{"formula": "Pb4HgS2Se3", "sg": "R3m", "xc": "r2SCAN+rVV10", "E_form [eV atom⁻¹]": -0.39}
{"formula": "ZrNi2Cu", "sg": "P4/mmm", "case": "on the lattice of TiNi2Cu", "xc": "OFR2", "electronic density of states near the Fermi level (within about 0.2 eV) [states/eV per atom]": 0.352, "⟨vF⟩ [10⁵ m/s]": 4.351}
{"formula": "AsB4P3", "sg": "P6_3mc, #186", "xc": "PET-MAD-S 1.6 (machine-learned potential)", "isotropic shear modulus μ (Hill approximation) [GPa]": 148.2, "Young's modulus E in the Hill approximation [GPa]": 340.3, "c11 [GPa]": 378.1, "c12 [GPa]": 71.44, "c13 [GPa]": 31.13, "c33 [GPa]": 426.3}
{"formula": "Cu3PS4", "sg": "P-43m, #215", "xc": "DFT (r2SCAN)", "lowest optical phonon frequency at Γ (imaginary shown as negative) [cm-1]": 75.28}
{"formula": "AuHfIn", "sg": "P4/nmm, #129", "xc": "rSCAN", "remark": "doubtful: it includes the strain energy of another functional's geometry", "E_form [eV atom⁻¹]": -0.36}
{"formula": "AlGaN4Sc2", "sg": "P4/mmm, #123", "xc": "BEEF-vdW", "remark": "without LO-TO splitting", "highest Γ-point phonon frequency [cm-1]": 713}
{"formula": "Au3Cl3Cs3KRb2", "sg": "Cm, #8", "xc": "optB88-vdW", "remark": "doubtful", "hole effective mass (harmonic mean over directions) [m_e]": 3.611}
{"formula": "BaAl2O4", "sg": "P6322", "xc": "DFT (r2SCAN)", "volume [Å³/atom]": 14.9, "measured": "volume = 14.82 Å³/atom (diffraction)"}
{"formula": "FePPt", "sg": "P4/nmm, #129", "xc": "hybrid DFT (HSE06)", "remark": "without LO-TO splitting", "highest Γ-point phonon frequency [cm-1]": 497}
{"formula": "CuFe2Ni3", "sg": "P4/mmm, #123", "xc": "rev-vdW-DF2", "remark": "doubtful: it includes the strain energy of another functional's geometry", "E_form [eV atom⁻¹]": -0.02}
{"formula": "Pt4NiAu", "sg": "P4/mmm", "xc": "DFT (LDA)", "electronic density of states near the Fermi level (within about 0.2 eV) [states/eV per atom]": 1.423, "spin polarization P close to the Fermi level [%]": -3.08, "largest on-site spin moment [Bohr magnetons]": 0.260}
{"formula": "HfZr3C2N2", "sg": "Pmmm", "xc": "DFT-PBEsol", "Debye characteristic temperature from elastic data [K]": 669.6}